Simulation summary

## HfZrTiN3 in P3m1, -1% uniaxial strain along [0001]
PET-MAD-S 1.6 (machine-learned potential) results
cell volume per atom: 11.1 Å3/atom

## InGaAl2Sb4 in R3m
GGA-PBEsol results
cell length a: 4.409 Å
lattice constant c: 43.22 Å
density: 4.968 g/cc
nearest-neighbor distance averaged over all atoms: 2.675 Å

## orthorhombic NiGe in Pnma
GGA-PBE results
first-shell Ni bond distance (max.): 2.828 Å

## TiSiO4 in F222
SevenNet-0+D3(BJ) (machine-learned potential) results
remark: without LO-TO splitting
highest phonon wavenumber at q = 0 (without LO–TO splitting): 1099 cm-1

## GeSi4 in R3m, +3% uniaxial strain along [11-20]
GGA-PBEsol results
cell volume per atom: 20.8 Å3/atom

## Mg6ZnO7 in C2/m, -1% biaxial strain in the (100) plane
GGA-PBEsol results
remark: doubtful
hole effective mass (harmonic mean over directions): 1.307 m₀

## CdZnTe2 in P3m1
PBE+D3 results
remark: without LO-TO splitting
highest phonon wavenumber at q = 0 (without LO–TO splitting): 192 cm-1

## Ba5V2SbO10 in Cm
PBE+U results
cell volume per atom: 17.0 Å3/atom

## ScInGa2O6 in R3, -0.5% biaxial strain in the (0001) plane
LDA results
electron band mass: 0.31 m₀

## In3AlAs3Sb in R3m
PET-OMat-S (machine-learned potential) results
lowest optical phonon frequency at Γ (imaginary shown as negative): 31.53 cm-1

## alpha-Ga2O3 in R-3c, -1.5% biaxial strain in the (11-20) plane
GGA-PBE results
out-of-plane strain normal to (11-20): 1.179 %

## Nd2PdO4 in I4/mmm
GGA-PBEsol results
net spin moment: 0.81 μB per atom

## AgInW2O8 in I-4
LDA results
calculated energy band gap: 0.73 eV
experimental value: AgInW2O8 (phase not stated): band gap 3.12 eV

## Hf2ZrSnS8 in P2/m, +3.6% biaxial strain in the (001) plane, other dimensions held
PBE+D3(BJ) results
nearest-neighbor distance averaged over all atoms: 2.579 Å
shortest bond length from Hf to its first coordination sphere: 2.575 Å
first-shell Hf bond distance (max.): 2.584 Å

## Zr3Si3N8 in R3
GGA-PBEsol results
remark: doubtful: it includes the strain energy of another functional's geometry
heat of formation: -1.42 eV atom⁻¹

## ScTaO4 in Cmc21
r²SCAN results
calculated energy band gap: 3.90 eV

## Ba3HfTi2O9 in Pmm2
r²SCAN results
heat of formation: -3.55 eV atom⁻¹

## PdHf2 in Fm-3m
r²SCAN results
remark: without LO-TO splitting
highest phonon wavenumber at q = 0 (without LO–TO splitting): 152 cm-1

## TaNbCN in Pmm2
GGA-PBEsol results
heat of formation: -0.84 eV atom⁻¹

## NbWO4 in Cmmm, -2.4% uniaxial strain along [100], other dimensions held
GGA-PBE results
nearest-neighbor distance averaged over all atoms: 1.991 Å
shortest bond length from Nb to its first coordination sphere: 2.046 Å
first-shell Nb bond distance (max.): 2.050 Å

## Cu2ZnO4 in I41/a, -0.5% biaxial strain in the (110) plane
r²SCAN results
calculated direct band gap: 0.585 eV

## scheelite-type SrMoO4, +3% uniaxial strain along [001]
PET-MAD-S 1.6 (machine-learned potential) results
cell volume per atom: 14.8 Å3/atom
experimental value: unstrained SrMoO4 (I41/a): volume 14.55 Å³/atom (diffraction)

## Pr2SnAu2 in P4/mbm
GGA-PBEsol results
calculated energy band gap: 0.00 eV

## CrTaC2 in P4/mmm
GGA-PBEsol results
heat of formation: -0.20 eV atom⁻¹